Simulation summary

compound  symmetry  case  theory  remark  result  measured
Ti$_{4}$Ta$_{2}$Ge$_{3}$C$_{4}$  P$\bar{6}$m2  -  r²SCAN  -  bulk modulus B$_{0}$ 191 GPa  -
MnIr$_{3}$  P6$_{3}$/mmc  -  r²SCAN  -  rms electron velocity at the Fermi level 2.32 10⁵ m/s; plasma frequency ω$_{p}$ along a 2.74 eV; ω$_{p}$ (E ∥ b) 2.74 eV; Drude plasma frequency for E ∥ c 3.74 eV  -
Ce$_{4}$Bi$_{2}$O  I4/mmm  -  r2SCAN+rVV10  -  mass per unit volume 8.29 g/cm^3; ΔE vs. competing phases 61 meV per atom; energy of cohesion 5.12 eV per atom; DOS at E$_{F}$ 0.88 per eV per atom  -
ZrGeSi  Cmcm  -  r²SCAN  -  shear modulus 89 GPa; Young's modulus of elasticity 214 GPa  -
InAlS$_{3}$  P6$_{1}$  Be$_{Al}$ center  the study of a defect (r2SCAN, against HSE06's band edges)  -  defect formation enthalpy at mid-gap E$_{F}$ under the growth conditions most favourable to the defect 0.62 eV  -
Rh15IrAs8  P-42m  -  r²SCAN  -  shear modulus 81 GPa; Young's modulus of elasticity 216 GPa  -
Sc$_{2}$CuAs  Pmmn  (001) surface plane  r²SCAN  -  surface energy 0.76 J m⁻²  -
Ca$_{6}$ZrO$_{8}$  Fmmm  -  r²SCAN  -  heat of formation -3.30 eV per atom  -
PbHfO3  R-3  -  HSE06  -  computed smallest direct gap 4.85 eV; computed band gap including spin-orbit coupling 3.94 eV; mass per unit volume 7.37 g/cm^3; ΔE vs. competing phases 35 meV per atom  PbHfO3 (perovskite, Pbam): band gap = 3.4 eV (optical measurement)
MgHfWN4  P4122  -  HSE06  -  computed energy band gap 2.52 eV  -
RuPt  R$\bar{3}$m  -  r²SCAN  the magnetic order is undecided  magnetic moment 0.14 μB/atom  -
Cs$_{3}$CaSn$_{2}$Br$_{9}$  Pnma  -  r2SCAN+rVV10  -  volume per atom 35.7 A^3/atom  -
Rb2SnO2  P212121  -  HSE06  -  computed smallest direct gap 3.03 eV; computed band gap including spin-orbit coupling 3.03 eV  -
Ni$_{3}$MnO$_{4}$  I4/mmm  -  r2SCAN+U  -  mass per unit volume 6.38 g/cm^3; ΔE vs. competing phases 25 meV per atom  -
Sr$_{4}$AcAsSe$_{4}$  P4/nmm  (111) surface plane  r2SCAN+rVV10  -  surface energy 0.61 J m⁻²  -
LuPd$_{2}$Sn  Fm$\bar{3}$m  -  r²SCAN  -  volume per atom 18.5 A^3/atom  volume = 18.34 Å³/atom (diffraction)